First-principles data

## CdZn<sub>2</sub>HgSe<sub>2</sub>Te<sub>2</sub> (Cmm2), [010]–[100] shear strain: +6.75%
MACE-MPA-0 (machine-learned potential) results
strain energy E<sub>s</sub>: 4.071 meV/atom
tangential stress: 0.644 GPa

## BiScSb<sub>2</sub>Te<sub>6</sub> (R3m)
r²SCAN+rVV10 results
remark: doubtful: it includes the strain energy of another functional's geometry
E<sub>form</sub>: -0.48 eV/atom

## hexagonal GST (P-3m1)
DFT (LDA) results
wavenumber of the lowest-lying optical phonon at the Brillouin zone centre (negative if imaginary): -28.75 cm^-1

## beta-brass (CuZn) (Pm-3m)
PET-OMat-S (machine-learned potential) results
cell volume per atom: 13.0 Å3/atom
experiment: volume 12.77 Å³/atom (diffraction)

## KLaTi<sub>2</sub>O<sub>6</sub> (Fm-3m)
MS2 results
remark: doubtful: it includes the strain energy of another functional's geometry
E<sub>form</sub>: -3.10 eV/atom

## La<sub>7</sub>Co<sub>3</sub> (P6<sub>3</sub>mc)
optB86b-vdW results
density of states within about 0.4 eV of the Fermi energy: 1.147 states/eV per atom

## TaCuS<sub>2</sub> (P6<sub>3</sub>mc), +1.5% equibiaxial strain in (0001)
PET-OMAD-S (machine-learned potential) results
cell volume per atom: 16.1 Å3/atom

## Sc<sub>2</sub>InN<sub>3</sub> (I4/mmm)
WC results
theoretical minimum direct band gap: 0.490 eV

## InGaPAs (Cm)
PBE0@PBE results
theoretical energy gap: 1.78 eV

## Na<sub>2</sub>TaBiO<sub>6</sub> (Fm-3m), pressure: 12 GPa
PET-MAD-S 1.6+D3(BJ) (machine-learned potential) results
remark: without LO-TO splitting
highest Γ-point phonon frequency: 1002 cm^-1

## hafnium trisulfide (P2<sub>1</sub>/m), -3% [001] uniaxial strain
HSE06@PBE results
theoretical energy gap: 1.97 eV
experiment: unstrained HfS3 (ZrSe3 type, P21/m): optical gap 1.95 eV (diffuse reflectance spectroscopy)

## ScGa2BP4 (Pm), at 4 GPa
PET-OMat-S (machine-learned potential) results
cell volume per atom: 18.6 Å3/atom

## ThPt<sub>2</sub>Si<sub>2</sub> (I4/mmm), -1.2% equibiaxial strain in (100)
DFT-r2SCAN results
remark: without LO-TO splitting
highest Γ-point phonon frequency: 431 cm^-1

## PbSn<sub>3</sub>O<sub>4</sub>, freestanding sheet, uniaxial strain ε<sub>xx</sub> = +2.4%, x ∥ shortest lattice vector
HSE06@PBE results
remark: doubtful
electron affinity (EA): 1.99 eV

## Al<sub>3</sub>NAs<sub>2</sub> (I-4m2)
DFT-PBEsol results
B<sub>0</sub>: 95 GPa

## AuIn<sub>3</sub> (C2/m)
PET-OMat-S (machine-learned potential) results
remark: doubtful; without LO-TO splitting
highest Γ-point phonon frequency: 131 cm^-1

## hexagonal molybdenum phosphide, -2.25% equibiaxial strain in (0001)
DFT-PBE results
density of states within about 0.2 eV of the Fermi energy: 0.364 states/eV per atom
average Fermi velocity: 6.577 10⁵ m/s
strain energy E<sub>s</sub>: 18.34 meV/atom
half-trace of the in-plane stress tensor (compression negative): -8.948 GPa

## W<sub>2</sub>SeTe<sub>3</sub> (P3m1)
HSE06@PBE results
theoretical energy gap: 1.13 eV

## MgZn2S2Se (P3m1), +1.5% biaxial strain in the (0001) plane
LAK results
cell volume per atom: 22.7 Å3/atom

## MgSnGe<sub>2</sub>O<sub>4</sub> (I4mm), pressure: 0.5 GPa
r²SCAN0 results
theoretical minimum direct band gap: 2.950 eV

## bismuth oxide (Fd-3m), +1% biaxial strain in (111), no Poisson relaxation
rev-vdW-DF2 results
strain energy E<sub>s</sub>: 0.531 meV/atom
half-trace of the in-plane stress tensor (compression negative): 0.818 GPa

## aluminum niobate (Pbcn)
r²SCAN+D3(BJ)-ATM results
E<sub>form</sub>: -3.10 eV/atom

## Si3Sn (P-4m2)
DFT-r2SCAN results
wavenumber of the lowest-lying optical phonon at the Brillouin zone centre (negative if imaginary): 106.5 cm^-1

## LaIr<sub>3</sub>Si<sub>2</sub> (P6/mmm)
optB88-vdW results
cell volume per atom: 17.2 Å3/atom

## B2 CoFe (Pm-3m)
DFT-PBEsol results
average Fermi velocity: 3.770 10⁵ m/s
spin polarisation in the vicinity of the Fermi level: -56.80 %
largest local spin magnetic moment μ<sub>spin</sub>: 2.756 Bohr magnetons
unscreened plasma energy averaged over polarisation directions: 6.507 eV
directionally averaged resistivity–mean free path product: 7.349 10⁻¹⁶ Ω m²
experiment: ordered moment 3 μB (CuZn type, for Fe, ordered state)

## HfSnO4 (Cmmm)
GW (G0W0 from PBE) results
theoretical energy gap: 3.69 eV

## rock-salt TiC (Fm-3m)
DFT-PBEsol results
cell volume per atom: 9.9 Å3/atom
experiment: volume 10.13 Å³/atom (diffraction)

## NbMnSi<sub>2</sub> (Pmn2<sub>1</sub>)
DFT-PBEsol results
density of states within about 0.2 eV of the Fermi energy: 0.571 states/eV per atom
spin polarisation in the vicinity of the Fermi level: 0.86 %
largest local spin magnetic moment μ<sub>spin</sub>: 1.218 Bohr magnetons

## zinc-blende aluminum nitride
DFT-PBEsol results
theoretical energy gap: 3.18 eV
experiment: band gap 5.34 eV (zinc blende, indirect)

## Rb2MnF6 (Fm-3m), +1.6% biaxial strain in the (111) plane
HSEsol results
theoretical energy gap: 5.57 eV

## rutile titanium dioxide (P4<sub>2</sub>/mnm), [100]–[001] shear strain: +3%
DFT-PBEsol results
average nearest-neighbour interatomic distance: 1.935 Å
shortest center-to-vertex distance in the Ti coordination polyhedron: 1.935 Å
d<sub>max</sub> from Ti to its first coordination shell: 1.978 Å

## AgAlV<sub>3</sub>O<sub>8</sub> (Cm)
PBE+U results
E<sub>form</sub>: -2.37 eV/atom